Calculated properties

GaSb was studied in HSE06+D3, where its calculated least direct gap equals 1.10 eV. Experiment gives GaSb (F-43m) a band gap of 0.81 eV (zinc blende, 0 K, temperature-dependent photoluminescence).

Within B3LYP, CuP2 (P21/c) (on the r2SCAN structure) is found to have a calculated least direct gap of 2.07 eV.